DFT results

Compound, Symmetry, Functional, Atomic volume [Å³/atom], experiment
Ba2YInTe5, "Cmc2_1, orthorhombic", HSEsol, 35, "volume = 35.49 Å³/atom (153 K, diffraction)"